Computed values

1. monoclinic C12H12S4 in P21/c, at 1 gigapascals: rVV10 (remark: without LO-TO splitting) highest-frequency Γ mode without LO–TO splitting 3034 cm-1
2. rhombohedral ordered Cd0.5Zn0.5S0.5Se0.5 in R3m: PET-MAD-S 1.6 (machine-learned potential) (remark: without LO-TO splitting) highest-frequency Γ mode without LO–TO splitting 299 cm-1
3. orthorhombic CaKNb2O6 in Cmmm: SevenNet-0 (machine-learned potential) (remark: without LO-TO splitting) highest-frequency Γ mode without LO–TO splitting 665 cm-1
4. cubic HfLa in Pm-3m: HSEsol (remark: without LO-TO splitting) highest-frequency Γ mode without LO–TO splitting 131 cm-1
5. Sc2Zn in I4/mmm: PET-OMat-S (machine-learned potential) (remark: without LO-TO splitting) highest-frequency Γ mode without LO–TO splitting 184 cm-1
6. monoclinic BiCdTl3 in P21/m: SevenNet-l3i5 (machine-learned potential) (remark: without LO-TO splitting) highest-frequency Γ mode without LO–TO splitting 72 cm-1
7. cubic AlFeRuTi in F-43m: GGA-PBEsol (remark: without LO-TO splitting) highest-frequency Γ mode without LO–TO splitting 344 cm-1
8. Ti2Al3Ir3 in R-3m: PET-OMat-S (machine-learned potential) (remark: without LO-TO splitting) highest-frequency Γ mode without LO–TO splitting 377 cm-1
9. tetragonal MnPrSn2Ti in I-4m2: MACE-MPA-0 (machine-learned potential) (remark: without LO-TO splitting) highest-frequency Γ mode without LO–TO splitting 225 cm-1
10. rhombohedral C5HfSi2Ta2 in R3m: PET-OMAD-S (machine-learned potential) (remark: without LO-TO splitting) highest-frequency Γ mode without LO–TO splitting 824 cm-1
11. tetragonal N4TaZr4 in I4/m: PET-OMat-S (machine-learned potential) (remark: without LO-TO splitting) highest-frequency Γ mode without LO–TO splitting 553 cm-1
12. orthorhombic MoTa5 in Cmmm: MACE-MPA-0 (machine-learned potential) (remark: without LO-TO splitting) highest-frequency Γ mode without LO–TO splitting 184 cm-1
13. rhombohedral BaIPZr in R3m: MACE-MPA-0 (machine-learned potential) (remark: without LO-TO splitting) highest-frequency Γ mode without LO–TO splitting 264 cm-1
14. monoclinic CrMn5Mo4Ni2 in C2/m: SevenNet-l3i5 (machine-learned potential) (remark: without LO-TO splitting) highest-frequency Γ mode without LO–TO splitting 335 cm-1
15. magnesium chloride, 2D sheet, ε_biax = +1% in plane: LDA (remark: without LO-TO splitting) highest-frequency Γ mode without LO–TO splitting 398 cm-1
16. tetragonal ordered Hf0.5Zr0.5Si in P4/mmm, uniaxially strained by +3% along [100], zero transverse strain: r²SCAN (remark: without LO-TO splitting) highest-frequency Γ mode without LO–TO splitting 356 cm-1
17. tetragonal Al2Co2IrMn2Pt in P-4m2: GGA-PBEsol (remark: without LO-TO splitting) highest-frequency Γ mode without LO–TO splitting 361 cm-1
18. tetragonal CoMn3 in P4/nmm: PET-OMat-S (machine-learned potential) (remark: without LO-TO splitting) highest-frequency Γ mode without LO–TO splitting 278 cm-1
19. cubic Pd12Re in Im-3: PET-OMat-S (machine-learned potential) (remark: without LO-TO splitting) highest-frequency Γ mode without LO–TO splitting 216 cm-1
20. rhombohedral Cl3Cs in R-3m: GGA-PBEsol (remark: without LO-TO splitting) highest-frequency Γ mode without LO–TO splitting 273 cm-1
21. rhombohedral Au3NbSe3Te in R3m: GGA-PBEsol (remark: without LO-TO splitting) highest-frequency Γ mode without LO–TO splitting 271 cm-1
22. monoclinic Mg2O8Ta3 in C2/m: MACE-MPA-0 (machine-learned potential) (remark: without LO-TO splitting) highest-frequency Γ mode without LO–TO splitting 679 cm-1
23. rhombohedral CdCl3Na in R-3: MACE-MPA-0 (machine-learned potential) (remark: without LO-TO splitting) highest-frequency Γ mode without LO–TO splitting 215 cm-1
24. BaPbRuGe2 in I4mm: SevenNet-l3i5 (machine-learned potential) (remark: without LO-TO splitting) highest-frequency Γ mode without LO–TO splitting 221 cm-1
25. IrNi5CuAu in Immm: MACE-MPA-0 (machine-learned potential) (remark: without LO-TO splitting) highest-frequency Γ mode without LO–TO splitting 265 cm-1
26. rhombohedral Li3S3TeV in R3m: r²SCAN (remark: without LO-TO splitting) highest-frequency Γ mode without LO–TO splitting 517 cm-1
27. cubic Ba2CrNbO6 in Fm-3m: PET-OMat-S (machine-learned potential) (remark: not the ground state; without LO-TO splitting) highest-frequency Γ mode without LO–TO splitting 738 cm-1
28. rhombohedral BaBi2O7Sc2 in R32: MACE-MPA-0 (machine-learned potential) (remark: without LO-TO splitting) highest-frequency Γ mode without LO–TO splitting 761 cm-1
29. trigonal C6MoTaW4 in P3m1: PET-MAD-S 1.6 (machine-learned potential) (remark: without LO-TO splitting) highest-frequency Γ mode without LO–TO splitting 674 cm-1
30. rutile hafnia in P42/mnm: GGA-PBEsol (remark: without LO-TO splitting) highest-frequency Γ mode without LO–TO splitting 799 cm-1; vs measured: HfO2 (P21/c): highest zone-centre phonon = 773 cm⁻¹ (Raman scattering)
31. Al7Mn2 in C2/m: PET-OMat-S (machine-learned potential) (remark: without LO-TO splitting) highest-frequency Γ mode without LO–TO splitting 377 cm-1
32. tetragonal CaCoNiPb2 in P42/mmc: MACE-MPA-0 (machine-learned potential) (remark: without LO-TO splitting) highest-frequency Γ mode without LO–TO splitting 186 cm-1